First-principles data

compound & space group & case & functional & remark & result & expt. \\
\hline
rhombohedral ordered AlP$_{0.2}$As$_{0.8}$ & R3m, rhombohedral & In$_\text{Al}$ center (site 1 of 5), 1/15 substitution & rSCAN & doubtful: it includes the strain energy of another functional's geometry & substitution energy 0.65 eV & - \\
trigonal Hf$_{3}$WAl$_{2}$C$_{2}$ & P3m1, trigonal & Si$_\text{C}$ center (next to 3 Hf and 3 W), 25% Si-doped & SCAN & - & density of states within about 0.4 eV of the Fermi level 0.382 states/eV per atom & - \\
rhombohedral ordered Hg$_{0.5}$Mg$_{0.5}$Se$_{0.5}$Te$_{0.5}$ & R3m, rhombohedral & (11-20)-oriented surface, 6.7 Å thick film & PBE+D3(BJ) & - & electron affinity 3.56 eV & - \\
TiFeCl6 & R3 & sheet, 1 layer & LDA & - & largest spin moment on one atom 3.536 μB & - \\
monoclinic ordered Sn$_{0.75}$Ge$_{0.25}$S$_{0.25}$Se$_{1.75}$ & Pm, monoclinic & 2D form, thickness of 2 layers & PBE0@PBE & doubtful & ionization potential 6.74 eV & - \\
Si4C & I-4m2 & - & LDA & - & density of states within about 0.2 eV of the Fermi level 0.104 states/eV per atom & - \\
cubic Hf$_{4}$CN$_{3}$ & Pm-3m, cubic & - & LDA & - & formation energy -1.96 eV per atom & - \\
SrAu5 & P6/mmm & neutral Au vacancy (8-fold site), 36-atom cell, Au-rich & PBE+D3(BJ) & doubtful: it includes the strain energy of another functional's geometry & formation energy 0.90 eV & - \\
NiAs-type PtBi & - & - & PBEsol & doubtful & density of states within about 0.4 eV of the Fermi level 0.567 states/eV per atom & - \\
trigonal Co$_{9}$Pd$_{5}$ & P3m1, trigonal & - & PBE & doubtful: it includes the strain energy of another functional's geometry & formation energy 0.09 eV per atom & - \\
hexagonal La2O3 & P-3m1 & F substituting for O (4-fold site), 1 in 18 & PBE & - & calculated widest gap near the Fermi level 3.882 eV; calculated gap between filled and empty levels 0.000 eV & undoped La2O3 (P-3m1): band gap 6.0 eV \\
GeTe & - & Sb substituting for Ge in a sheet, 12.5% Sb & PBE & - & height between the outermost atoms 3.061 Å; mean distance from the doped site to its 3 nearest neighbours 2.963 Å; change in area per atom 1.090 % & - \\
Sn2GeSeTe2 & P3m1 & (11-20) surface, 6.5 Å film & PBEsol & - & electron affinity 4.13 eV & - \\
SiCO$_{4}$ & - & (010)-cut slab, ≈8-Å-thick layer, indices in the ordered crystal's lattice basis & MS2 & - & ionization potential 8.73 eV & - \\
CoNiGeSi3 & R3m & Mn substituting for Ni, 1 in 4 & PBE & - & lattice constant a 3.869 Å; lattice constant c 19.01 Å; mean distance from the doped site to its 8 nearest neighbours 2.363 Å; change in volume per atom 0.369 % & - \\
hexagonal GeO$_{2}$ & - & - & PBE & - & volume 14.4 Å³ per atom & volume 13.54 Å³/atom (298 K, diffraction) \\